tetragonal PdBi2: calculated and measured properties

Volume. Measurements give 24.46 Å³/atom (diffraction). Calculations give 25.49 Å³/atom with DFT-PBE, 25.5 Å³/atom with MACE-MPA-0 (machine-learned potential), 24.02 Å³/atom with PBE+D3(BJ), 25.69 Å³/atom with PET-OMat-S (machine-learned potential), 27.98 Å³/atom with LAK, 25.24 Å³/atom with DFT-r2SCAN, 24.09 Å³/atom with DFT-PBEsol, 25.88 Å³/atom with optB88-vdW, 23.48 Å³/atom with DFT (LDA), 24.6 Å³/atom with vdW-DF-C09, 24.81 Å³/atom with rev-vdW-DF2, 24.61 Å³/atom with r²SCAN+rVV10, 24.69 Å³/atom with optB86b-vdW and 24.68 Å³/atom with DFT-HSE06.

Debye temperature. In the lab it is 138 K (tetragonal beta phase, single crystal, calorimetric, relaxation calorimetry). Calculations give 122.5 K with optB88-vdW, 127 K with PET-OMAD-S (machine-learned potential), 125.8 K with DFT-r2SCAN, 147.3 K with DFT-PBEsol, 136.5 K with r²SCAN+rVV10 and 158.6 K with PBE+D3(BJ).

Superconducting temperature. Experiment gives 5.1 K (β, single crystal, electrical resistivity) and 4.8 K (β, single crystal, specific heat). Calculations give 6.5 K with Eliashberg theory (on r²SCAN's linear response, with PBEsol's spin-orbit correction), by isotropic Eliashberg theory, 2.9 K with anisotropic Eliashberg theory in PBEsol, 4.6 K with anisotropic Eliashberg theory in r²SCAN, 2.8 K with isotropic Eliashberg theory in PBEsol and 4.5 K with isotropic Eliashberg theory in r²SCAN.

Band gap. Experiment gives 0 eV (a metal, no gap). Calculations give 0.00 eV with r²SCAN-L, 0.00 eV with DFT-PBEsol, 0.00 eV with r²SCAN+D3(BJ), 0.00 eV with DFT-r2SCAN, 0.00 eV with PBE+D3(BJ), 0.00 eV with DFT-PBE, 0.00 eV with optB86b-vdW, 0.00 eV with optB88-vdW, 0.00 eV with DFT (LDA), 0.00 eV with RPBE, 0.00 eV with r²SCAN+rVV10, 0.00 eV with PBEsol+DMFT, 0.00 eV with LDA (VWN) and 0.00 eV with DFT-HSE06.